BaMgTe2 (barium magnesium telluride) (space group Pnma) by r2SCAN+rVV10 -> volume 36.3 Å³ per atom
TaMo2Ga2B4 (tantalum molybdenum gallium boride) (space group Immm) by r²SCAN -> volume 10.8 Å³ per atom
Dy2O3 (dysprosium oxide) (space group Ia-3) by r²SCAN -> volume 14.9 Å³ per atom [measured: volume = 15.01 Å³/atom (diffraction)]
LuYO3 (lutetium yttrium oxide) (space group R-3) by HSE06+D3 -> volume 13.8 Å³ per atom
MnCdTeO6 (space group P312) by r2SCAN+U -> volume 11.9 Å³ per atom
defect pyrochlore AgSbO3 by r²SCAN -> volume 13.5 Å³ per atom [measured: volume = 13.44 Å³/atom (298 K, diffraction)]
SrNi5Co2O14 (strontium nickel cobalt oxide) (space group P-1) by r2SCAN+U -> volume 12.6 Å³ per atom
Sc-Rh-Ga compound Sc2Rh3Ga9 (space group C2/c) by r²SCAN -> volume 15.7 Å³ per atom
Zn15Mg7AcLiN16 (space group P3m1) by r2SCANh -> volume 11.3 Å³ per atom
PtV5F24 (space group P-1) by r2SCAN+rVV10 -> volume 12.0 Å³ per atom
ThP2O7 (space group P-1) by r²SCAN -> volume 17.2 Å³ per atom
SnAs2 (tin arsenide) (space group Pa-3) by r2SCAN+rVV10 -> volume 23.9 Å³ per atom
ScSbS3 (space group Pnma) by r²SCAN -> volume 23.7 Å³ per atom
Ba2Nb4O7 (space group I4/mmm) by r²SCAN -> volume 14.5 Å³ per atom
Lu-Ni-In compound LuNiIn2 (space group Cmcm) by r²SCAN -> volume 19.8 Å³ per atom
IrCa36N11Te18 (space group P321) by HSEsol -> volume 24.6 Å³ per atom
YOs2B2 (yttrium osmium boride) (space group P4/nmm) by r²SCAN -> volume 13.4 Å³ per atom
Lu-Mg compound LuMg7 (space group P-43m) by r²SCAN -> volume 23.5 Å³ per atom
Sn4As2Se (space group R-3m) by r2SCAN+rVV10 -> volume 25.7 Å³ per atom
Ni3MoO6 (nickel molybdenum oxide) (space group R3) by r2SCAN+U -> volume 10.2 Å³ per atom
Cs2CuGaBi2 (space group P42/m) by r²SCAN -> volume 40.2 Å³ per atom
La-Ir compound La2Ir (space group I4/mmm), without spin polarization by r2SCAN+rVV10 -> volume 30.0 Å³ per atom
Na8UO6 (space group R-3) by r²SCAN -> volume 13.7 Å³ per atom
Sr3EuSn12O16 (space group P-6) by r2SCANh -> volume 18.1 Å³ per atom
Al7GaLa7PbO24 (space group P1) by r2SCANh -> volume 10.9 Å³ per atom
NaSn2I3Br2 (space group Cmcm) by r²SCAN -> volume 41.0 Å³ per atom
langasite-type TaAl3Ca3Si2O14 by HSE06 -> volume 11.9 Å³ per atom
monoclinic LiVO3 (space group C2/c) by PBEsol -> volume 11.6 Å³ per atom
Zr3FeN (zirconium iron nitride) (space group Cmcm) by r²SCAN -> volume 16.4 Å³ per atom
In14CuSr8PSe16S16 (space group Pm) by HSEsol -> volume 26.5 Å³ per atom
BeCN2 (space group Pmma) by r²SCAN -> volume 9.5 Å³ per atom
MgC2 (magnesium carbide) (space group P4_2/mnm) by r2SCAN+rVV10 -> volume 12.6 Å³ per atom